Computed values

At the DFT (PBEsol) level, VNb3O8 in C222 shows a DOS within ~0.4 eV of E_F of 0.308 states/eV per atom, a spin polarisation in the vicinity of the Fermi level of -12.59 % and a maximum atom-resolved spin moment of 0.752 μB.

At the DFT (PBE) level, CrCoGe2 in P21 shows a volume of 13.1 Å^3/atom.

According to rev-vdW-DF2, InB3N2P2 in P3m1 has a DOS within ~0.2 eV of E_F of 0.199 states/eV per atom.

At the PET-OMAD-S (machine-learned potential) level, AlGaIn2N4 in Pm shows a heat of formation of -0.44 eV atom⁻¹.

According to PET-OMat-S (machine-learned potential), NbN in Fm-3m has a modulus of rigidity (Hill average) of 69.31 GPa, a VRH Young's modulus of 191.5 GPa, a ΔE relative to P63/mmc of 171.0 meV/atom, a Voigt-Reuss-Hill Poisson ratio ν_VRH of 0.381, a polycrystalline P-wave velocity of 6.708 km s⁻¹ and a polycrystalline shear wave velocity of 2.938 km s⁻¹. As measured, it has a shear modulus of 165 GPa (Voigt average of elastic constants measured by neutron scattering), a Young's modulus of 400 GPa (sound velocity) and a Poisson's ratio of 0.26 (sound velocity). As measured, NbN (hexagonal epsilon-NbN, P63/mmc) has a longitudinal speed of sound of 8.77 km/s (ceramic, 300 K, ultrasonic interferometry) and a transverse speed of sound of 4.91 km/s (ceramic, 300 K, ultrasonic interferometry).

At the MACE-MPA-0 (machine-learned potential) level, GeTiO3 in Pm-3m (at 3 GPa) shows an incompressibility of 171 GPa.

At the SevenNet-l3i5 (machine-learned potential) level, PbSbS2Br in C2/m (+2% uniaxial strain along [100]) shows a volume of 29.9 Å^3/atom.

According to PBE+U, NiHg3O4 in P63mc has a net magnetic moment μ of 0.00 μB/atom.

At the PET-OMAD-S (machine-learned potential) level, Si5Ge7 in P3 shows a heat of formation of 0.01 eV atom⁻¹.

According to LAK, Mo3W4 in Fmmm (+1% biaxial strain in the (001) plane) has a volume of 16.6 Å^3/atom.

According to DFT (PBE), FeMn in Pm-3m has a volume of 11.1 Å^3/atom.

At the SevenNet-l3i5 (machine-learned potential) level, Ti in Fm-3m shows a modulus of rigidity (Hill average) of 8.15 GPa, a VRH Young's modulus of 23.85 GPa, an elastic stiffness constant C11 of 114.4 GPa, an elastic stiffness constant C12 of 108.9 GPa and an elastic stiffness constant C44 of 16.14 GPa. Measurements on Ti (P63/mmc) find a shear modulus of 45 GPa (polycrystal, 298 K, commercial purity, grade 1, typical, torsion). Measurements on Ti (α (hcp), P63/mmc) find a Young's modulus of 107 GPa (298 K).

According to HSE06@PBE, SnMg2GeO6 in Cm (-1.5% biaxial strain in the (100) plane) has a theoretical minimum vertical band gap of 2.253 eV.

At the DFT-LDA level, Ti3Hf2CN4 in C2/m (+2% biaxial strain in the (100) plane) shows a DOS within ~0.2 eV of E_F of 0.362 states/eV per atom, a strain-induced change in total energy of 15.97 meV/atom and a ⟨σ_∥⟩ (tension positive) of 12.34 GPa.

According to PET-OMat-S (machine-learned potential), WHfSe5 in I4mm has a heat of formation of -0.22 eV atom⁻¹.

At the r2SCAN meta-GGA level, rutile niobium dioxide shows a DOS within ~0.2 eV of E_F of 0.453 states/eV per atom.

According to DFT (PBE), ordered InP0.5Sb0.5 in R3m (+1% biaxial strain in the (0001) plane) has a volume of 31.8 Å^3/atom.

At the DFT (PBE) level, Rh2S3 in R-3c (at 6 GPa) shows a relative volume change of -3.780 %.

According to HSE06@PBE, a 2D sheet of GeInSbTe4 (remark: doubtful) has an ionization potential of 5.12 eV.

According to DFT-LDA, W4N3 in I4/mmm has a density of 17.15 g/cm^3, a mean NN distance of 2.105 Å, an a of 4.201 Å, a c of 8.527 Å and an average W-site bond length (first coordination sphere) of 2.136 Å.

At the WC level, Cu3Al in P63/mmc shows a DOS within ~0.2 eV of E_F of 0.303 states/eV per atom.

According to LDA+U, ordered CdS0.25Se0.75 in R3m has a volume of 26.3 Å^3/atom.

According to r2SCAN meta-GGA, BaCo3Mn4O12 in Im-3 has a net magnetic moment μ of 1.05 μB/atom.

At the vdW-DF level, CuLiH2 in P4/mmm shows a DOS within ~0.2 eV of E_F of 0.127 states/eV per atom.